Computed values

crystal; space group; case; lab value; theory; result
trigonal LiAgGa2O4; P3m1, No. 156; -; -; PET-OMAD-S+D3(BJ) (machine-learned potential); volume 11.7 Å³ per atom
Pt2Ni2GeSi3; P4mm; +1% biaxial strain in the (001) plane; -; PET-OMat-S (machine-learned potential); volume 14.0 Å³ per atom
B2 iron monoaluminide; -; +2% uniaxial strain along [001], other dimensions held; -; GGA-PBEsol; "mean distance to the nearest neighbour 2.481 Å; shortest distance from Al to its first shell of neighbours 2.481 Å; longest distance from Al to its first shell of neighbours 2.481 Å"
CuC2N2Se2; -; ultrathin sheet, on the lattice of CuC2N2S2; -; PW91; work function 5.17 eV
GeSi2C3; P63mc; -; -; r²SCAN; computed smallest direct gap 3.502 eV
tetragonal CaAu2Si2; I4/mmm, No. 139; -; volume 18.70 Å³/atom (diffraction); PET-OMAD-S (machine-learned potential); volume 18.5 Å³ per atom
TiCuW2; R3m; on the lattice of TiCuAl2; -; GGA-PBEsol; "density of states within about 0.2 eV of the Fermi level 1.148 states/eV per atom; Drude plasma energy (mean over directions) 4.072 eV; Drude plasma energy (in the basal plane) 4.635 eV; Drude plasma energy (along c) 2.604 eV; resistivity times mean free path, ρλ (mean over directions) 9.807 10⁻¹⁶ Ω m²; resistivity times mean free path, ρλ (in the basal plane) 7.753 10⁻¹⁶ Ω m²"
trigonal Ru2Co5Ge2Si2; P3m1, No. 156; -; -; GGA-PBEsol; "density 8.549 g/cm³; mean distance to the nearest neighbour 2.307 Å; lattice constant a 3.932 Å; lattice constant c 10.13 Å; mean distance from the Co site to its first shell of neighbours 2.539 Å"
tetragonal PbHgSSe; P4/mmm, No. 123; -; -; GGA-PBEsol; "density of states within about 0.2 eV of the Fermi level 0.234 states/eV per atom; mean Fermi velocity 7.245 10⁵ m/s; shear modulus (Hill average) 23.25 GPa; Young's modulus (Hill average) 61.94 GPa; elastic constant C11 83.83 GPa; elastic constant C12 53.43 GPa"
LaTiO2S; P4/mmm; at 8 GPa; -; GGA-PBE; density of states within about 0.2 eV of the Fermi level 0.364 states/eV per atom
NbCl4; C2/m; -; volume 24.57 Å³/atom (diffraction); PBE+D3(BJ); volume 24.4 Å³ per atom
InAl3O6; R3; +2% biaxial strain in the (0001) plane, other dimensions held; -; GGA-PBEsol; "mean distance to the nearest neighbour 1.926 Å; shortest distance from In to its first shell of neighbours 2.094 Å; longest distance from In to its first shell of neighbours 2.302 Å"